Simulation summary

Task: estimate the HSE06 with spin-orbit coupling result for Pb$_{7}$Bi$_{4}$Se$_{13}$ (space group C2/m, #12) (r2SCAN+rVV10 optimized structure).
Answer: calculated bandgap energy 0.33 eV
When it is measured, the band gap is 0.29 eV (monoclinic).

Q: What does revPBE+D3 give for CaB6 (space group Pm-3m)?
A: The average volume per atom is 9.9 Å^3/atom.
When it is measured, the volume is 10.17 Å³/atom (diffraction).

Q: What does BLYP give for CePt (space group Cmcm, #63)?
A: The E$_{f}$ is -1.31 eV/atom.
Experiment gives it a formation enthalpy of -207.6 kJ/mol (298 K, high temperature calorimetry).

Q: What does revPBE give for penroseite (nickel diselenide)?
A: The spin moment of nickel is 0.00 μB.

Task: estimate the LAK result for Bi4Ge3O12 (space group I-43d).
Answer: average volume per atom 16.0 Å^3/atom
Measurements on it find a volume of 15.34 Å³/atom (diffraction).

Q: What does LAK give for antifluorite sodium sulfide (space group Fm$\bar{3}$m, #225)?
A: The calculated minimum vertical gap between the valence and conduction bands is 3.41 eV.

Q: What does PBE0 give for cubic iron(II,III) oxide?
A: The calculated minimum vertical gap between the valence and conduction bands is 1.76 eV.

Q: What does optB86b-vdW give for strontianite (SrCO3) (space group Pnma)?
A: The G$_{iso}$ is 31.9 GPa, the isotropic modulus of elasticity E is 82.2 GPa, the Poisson's ratio of a randomly oriented polycrystal is 0.287, the elastic stiffness constant C$_{11}$ is 74.8 GPa, the elastic stiffness constant C$_{12}$ is 34.0 GPa and the elastic stiffness constant C$_{13}$ is 45.3 GPa.
Measurements on SrCO3 (Pnma) find a shear modulus of 32 GPa (strontianite (aragonite type), single crystal, 298 K, from single-crystal stiffnesses, Brillouin spectroscopy).

Q: What does vdW-DF3-opt2 give for ilmenite sodium bismuthate?
A: The average volume per atom is 14.5 Å^3/atom.
Experimentally, it has a volume of 14.31 Å³/atom (diffraction).

Q: What does QSGW give for rhombohedral perovskite cesium germanium chloride (r2SCAN+rVV10 optimized structure)?
A: The calculated bandgap energy is 4.04 eV.

Q: What does PBE+D3 give for Mg2Si (space group Fm-3m)?
A: The static k value is 21.7.
In the lab, it shows a static permittivity of 20.

Q: What does PET-MAD (a learned potential that was trained on r2SCAN), at its own relaxed structure and not DFT's give for rock-salt sodium chloride?
A: The average volume per atom is 22.0 Å^3/atom.
Measurements on NaCl (Fm-3m) find a volume of 22.43 Å³/atom (298 K, diffraction).

Q: What does PBE+D3 give for dolomite CaMg(CO3)2 (space group R-3)?
A: The G$_{iso}$ is 45.5 GPa, the isotropic modulus of elasticity E is 118 GPa, the Poisson's ratio of a randomly oriented polycrystal is 0.291, the elastic stiffness constant C$_{11}$ is 201 GPa, the elastic stiffness constant C$_{12}$ is 68.3 GPa and the elastic stiffness constant C$_{13}$ is 58.6 GPa.
When it is measured, the shear modulus is 45.7 GPa (295 K, Voigt-Reuss-Hill average of measured elastic constants), the Young's modulus is 116.6 GPa (dolomite), the Poisson's ratio is 0.292 (trigonal, 298 K, Hill average of single-crystal stiffnesses, ultrasonic pulse), the C11 is 205 GPa (dolomite, 298 K), the C12 is 71 GPa (dolomite, 298 K) and the C13 is 57.4 GPa (dolomite).

Q: What does OFR2 give for Bi2CdS4 (space group C2/m)?
A: The average volume per atom is 24.2 Å^3/atom.

Task: estimate the r2SCAN+rVV10 result for rock-salt calcium oxide (space group Fm$\bar{3}$m, #225) (remark: without LO-TO splitting).
Answer: ω$_{max}$(Γ) 292 1/cm
Experimentally, it has a highest zone-centre phonon of 295 cm⁻¹ (infrared dielectric response).

Task: estimate the r2SCAN+D3 result for cubic perovskite cesium calcium chloride (space group Pm$\bar{3}$m, #221).
Answer: average volume per atom 31.1 Å^3/atom